First-principles data

Cr3FeAs4 in P2/m by r2SCAN -> magnetic moment 1.27 μB/atom
Cd3Zn3SSe5 in P3m1 by Stillinger-Weber (force field) -> lowest optical phonon at the zone centre (negative if imaginary) 34.75 cm⁻¹
Ta2O5 in Pbam by HSE06@PBE -> computed band gap 4.76 eV [expt.: Ta2O5 (phase not stated): band gap 4.2 eV (300 K)]
zinc-blende GaN by PBEsol -> lattice constant a 4.496 Å, density 6.117 g/cm³, mean distance to the nearest neighbour 1.947 Å [expt.: a = 4.51 Å (cubic), density 6.095 g/cm³ (zincblende)]
CrCl3, 2D slab, strained +3% along both in-plane axes by HSE06 -> computed band gap 3.73 eV
In4Se3S, sheet by PBEsol (remark: doubtful) -> ionization potential 6.06 eV
PtS2 in P-3m1 by PBE+D3(BJ) -> lattice constant a 3.579 Å, lattice constant c 4.664 Å, density 8.316 g/cm³, mean distance to the nearest neighbour 2.392 Å [expt.: a = 3.55 Å (CdI2 type), density 7.66 g/cm³ (298 K)]
SrTiO3 in P4mm by r2SCAN (remark: without LO-TO splitting) -> highest zone-center phonon 551 cm-1 [expt.: SrTiO3 (cubic perovskite, Pm-3m): highest zone-centre phonon 546 cm⁻¹ (earlier experimental reports)]